VWSi₄ in Cmmm / PET-OMat-S (machine-learned potential) / volume: 13 A^3/atom
HgZnGa₄S₈ in P1, neutral S monovacancy (site 2 of 4), calculated in a cell of 28 atoms / GGA-PBE / mean radial shift ⟨Δr⟩ of the defect's first neighbours (negative if inward): -0.116 Å / largest displacement magnitude among host-lattice atoms: 0.443 Å
monoclinic CsH₂PO₄ in P2₁/m, substitutional Si on the P site, 1/4 substitution / PBE+D3 (remark: doubtful) / total spin moment ms of the cell: 0.000 μB / maximum atom-resolved spin moment: 0.000 μB
Y₂AlSnSi₂ in P-1 / GGA-PBE / theoretical E_gap: 0.0 eV
Ga₅P₃As₂(100) surface in I-4m2, thickness t = 4.0 Å / GGA-PBE / electron affinity (EA): 3.5 eV
Al₂AsBi(11-20) surface in R3m, thickness t = 8.5 Å / r²SCAN (remark: doubtful: it includes the strain energy of another functional's geometry) / specific surface energy: 0.5 J m-2
ZnSiO₃(001) surface in C2/m, thickness t = 22.1 Å / GGA-PBEsol / electron affinity (EA): 5.0 eV
RbFe2Bi2 in I4/mmm, (101) surface, 7.0 Å film / GGA-PBE (remark: doubtful: it includes the strain energy of another functional's geometry) / specific surface energy: 0.6 J m-2
Ag in Fm-3m / GGA-PBEsol / volume: 17 A^3/atom; vs measured: volume = 17.06 Å³/atom (diffraction)
Mg₂CdHg₂S₅(100) surface in I-4m2, thickness t = 6.1 Å / HSEsol (remark: doubtful: the cells may differ in a second way, such as a distortion that only some of them made, so their differences needn't come from the stated change) / theoretical lowest direct band-gap energy E_dir: 2.438 eV
CuPt-ordered GaAlAs₂(11-20) surface, thickness t = 10.1 Å / revPBE+D3(BJ) / electron affinity (EA): 4.3 eV
NaLiAl2O4 in C2/m, (010) surface, 5.7 Å film / HSE06@PBE / electron affinity (EA): 1.7 eV
PtPdSi₂(100) surface in Pmn2₁, thickness t = 5.4 Å / GGA-PBE / average distance from each atom to its closest neighbor: 2.401 Å / height difference between the highest and lowest nuclei in the film: 3.391 Å / closest atom–atom distance: 2.384 Å
Ru in Fm-3m, (111) surface, 10.9 Å film / WC (remark: doubtful: it includes the strain energy of another functional's geometry) / specific surface energy: 2.7 J m-2
Sb₂Te₃(010) surface in Immm, thickness t = 9.4 Å / LDA (remark: doubtful) / electronic density of states near the Fermi level (within about 0.2 eV): 0.462 states/eV per atom
PdPtSn₈(100) surface in C222, thickness t = 9.6 Å / PET-OMat-S (machine-learned potential) / specific surface energy: 0.6 J m-2